Calculated properties

GGA-PBE predicts that KV<sub>4</sub>O<sub>10</sub> in Cmcm, #63 has an average volume per atom of 14.1 A^3/atom. As measured, it has a volume of 13.26 Å³/atom (diffraction).